Q: What does GFN1-xTB (tight binding) give for rocksalt silicon carbide [Fm-3m, #225]?
A: The calculated minimum vertical band gap is 6.025 eV.
When SiC (3C, F-43m) is measured, the smallest direct gap is 6.0 eV (298 K).

Task: estimate the GW (G₀W₀@PBE) result for zincblende cadmium sulfide [F-43m, #216] (under 2 GPa pressure).
Answer: calculated minimum vertical band gap 2.011 eV
Measurements on CdS (sphalerite, F-43m) at ambient pressure find a band gap of 2.42 eV (298 K).

Q: What does PW91 give for ordered Ga0.5In0.5N [R-3m, #166]?
A: The calculated minimum vertical band gap is 0.686 eV.
When Ga0.5In0.5N (alloy, wurtzite, P63mc) is measured, the band gap is 1.75 eV (film, 295 K, optical absorption).

Q: What does HSE06@PBE give for rutile germanium dioxide?
A: The calculated minimum vertical band gap is 3.412 eV.
Experiment gives it a band gap of 4.68 eV (rutile).

Q: What does HSE06@PBE give for potassium lanthanum sulfide (KLaS2) [R-3m, #166] (under 4.5 GPa pressure)?
A: The calculated minimum vertical band gap is 3.617 eV.

Q: What does PBE0 give for Cu2O [Pn-3m]?
A: The calculated minimum vertical band gap is 2.723 eV.
In the lab, Cu2O (Pn-3m) shows a band gap of 2.17 eV (cuprite).

Task: estimate the HSE06 hybrid DFT result for rocksalt calcium telluride (under 8 GPa pressure).
Answer: calculated minimum vertical band gap 3.211 eV

Q: What does PBEsol0 give for ordered Ge0.75Si0.25 [P3m1, #156] (-3% isotropic strain within the (0001) plane)?
A: The calculated minimum vertical band gap is 1.601 eV.

Q: What does PBE0 give for carobbiite (potassium fluoride) (under 6 GPa pressure)?
A: The calculated minimum vertical band gap is 9.947 eV.
In the lab, KF (Fm-3m) at ambient pressure shows a band gap of 10.9 eV.

Task: estimate the HSE06@PBE result for HgMg2SSe2 [I-4m2, #119].
Answer: calculated minimum vertical band gap 1.987 eV

Q: What does DFT (PBEsol) give for AlH3 [R-3c] (at 3 GPa)?
A: The calculated minimum vertical band gap is 2.783 eV.
As measured, AlH3 (R-3c) at ambient pressure has an optical gap of 3.72 eV (powder, UV-vis diffuse reflectance absorption edge).

Task: estimate the HSE06@PBE result for wurtzite aluminum nitride (-0.5% isotropic strain within the (0001) plane).
Answer: calculated minimum vertical band gap 5.636 eV
Experiment gives unstrained AlN (wurtzite, P63mc) a band gap of 5.9 eV (300 K).

Q: What does HSE06@PBE give for wurtzite beryllium sulfide?
A: The calculated minimum vertical band gap is 6.269 eV.

Task: estimate the GW (G₀W₀@PBE) result for Li2GeN2 [I4/mmm, #139].
Answer: calculated minimum vertical band gap 3.716 eV

Q: What does DFT-LDA give for CaZn2P2 [P-3m1]?
A: The calculated minimum vertical band gap is 0.978 eV.

Task: estimate the HSE06 hybrid DFT result for LaCsS2 [R-3m, #166].
Answer: calculated minimum vertical band gap 3.468 eV

Task: estimate the GW (G₀W₀@PBE) result for boron nitride (BN) [P63/mmc, #194].
Answer: calculated minimum vertical band gap 5.924 eV
As measured, BN (hexagonal (layered), P63/mmc) has a smallest direct gap of 6.42 eV (film, 300 K, photocurrent excitation spectroscopy).

Q: What does PBE0@PBE give for GaYN2 [P-4m2, #115]?
A: The calculated minimum vertical band gap is 3.644 eV.

Q: What does r²SCAN+D3(BJ) give for zincblende zinc selenide (under 1 GPa pressure)?
A: The calculated minimum vertical band gap is 2.001 eV.
In experiments on ZnSe (zincblende, F-43m) at ambient pressure, the band gap is 2.7 eV (298 K).

Q: What does GW (G₀W₀@LDA) give for ordered Sc0.5In0.5N [P4/mmm, #123]?
A: The calculated minimum vertical band gap is 1.693 eV.

Task: estimate the GW (G₀W₀@PBEsol) result for antifluorite lithium selenide (biaxially strained by +1.5% in the (001) plane, cell otherwise fixed).
Answer: calculated minimum vertical band gap 4.859 eV

Task: estimate the HSE06 hybrid DFT result for zinc-blende AlP [F-43m].
Answer: calculated minimum vertical band gap 4.172 eV
Measurements on it find a smallest direct gap of 3.62 eV (zincblende, 298 K).

Q: What does HSE06@PBE give for rocksaline MoMgN2?
A: The calculated minimum vertical band gap is 2.320 eV.

Task: estimate the HSE06@PBE result for rutile-type zinc fluoride (under 12 GPa pressure).
Answer: calculated minimum vertical band gap 6.263 eV
When ZnF2 (P42/mnm) at ambient pressure is measured, the band gap is 7.0 eV.